marcasite-type RuN2: calculated and measured properties

Bulk modulus
- calculated, DFT (PBE): 290 GPa
- calculated, PET-OMat-S (machine-learned potential): 272.4 GPa
- calculated, HSE06 hybrid DFT: 319.6 GPa
- calculated, DFT (PBEsol): 332.6 GPa
- calculated, r2SCAN meta-GGA: 311 GPa
- expt.: 330 GPa (equation of state)